Simulation summary

Within r2SCAN, a (201) slab of barium titanium oxide BaTi<sub>4</sub>O<sub>6</sub> [P4/mmm] is found to have a surface formation energy of 1.17 J m-2. Within r2SCAN, the intermetallic V<sub>2</sub>ReOs(211) surface [Fm-3m] is found to have a vacuum work function of 4.22 eV. the ZnSiAsP(010) surface [Cc] was studied in r2SCAN, where its surface formation energy equals 0.86 J m-2. Within r2SCAN+rVV10, a neutral Te vacancy in LiBiTe2 [R-3m] is found to have a change in total cell magnetization due to one vacancy of 0.00 Bohr magnetons. Within HSE06, the tantalum niobium oxide TaNb<sub>2</sub>O<sub>6</sub> [P4<sub>2</sub>/mnm] is found to have a calculated band gap of 0.43 eV. Within r2SCAN, Tl2Ru2O7 [Fd-3m] is found to have a volumetric mass density of 9.00 g/cm3, a formation energy with respect to competing phases of -6 meV per atom and a cohesive energy of 4.37 eV/atom. α-zinc thioaluminate was studied in r2SCAN+rVV10, where its volume per atom equals 17.8 Å³/atom. Measurements on ZnAl2S4 (Fd-3m) find a volume of 17.88 Å³/atom (diffraction). Zr10Ir3Pt3 [P-62m] was studied in r2SCAN, where its volume per atom equals 19.6 Å³/atom. the silver zinc gallium selenide AgZnGaSe<sub>3</sub> [Cm] was studied in DD-RSH-CAM with spin-orbit coupling, where its calculated DD-RSH-CAM direct–fundamental gap difference E<sub>g</sub>,dir − E<sub>g</sub> equals 0.03 eV. Within r2SCAN, TaNb6In [R-3m] is found to have an average surface energy γ<sub>avg</sub> of the Wulff particle of 2.13 J m-2, a flatness of the equilibrium crystal shape of 1, a crystal elongation from the Wulff construction of 1, an equilibrium crystal shape (ECS) sphericity Ψ of 0.95 and a 5 nm particle formation energy of 0.305 eV/atom. Within r2SCAN+rVV10, silicon disulfide [P6<sub>3</sub>mc] is found to have a volume per atom of 18.3 Å³/atom. Experiment gives SiS2 (I-42d) a volume of 21.34 Å³/atom (diffraction). Within the study of doping limits (r2SCAN+rVV10, against HSE06's band edges), chalcopyrite magnesium silicon arsenide is found to have an n-type doping limit below the conduction band minimum of 0.04 eV and an E<sub>pin</sub>(p-type) − E<sub>VBM</sub> of 0.04 eV.